Task: estimate the LAK result for fcc Ir (Fm$\bar{3}$m) (biaxial ε$_∥$ = -0.75%, (111) plane).
Answer: average volume per atom 14 Å^3/atom
When unstrained Ir (Fm-3m) is measured, the volume is 14.15 Å³/atom (diffraction).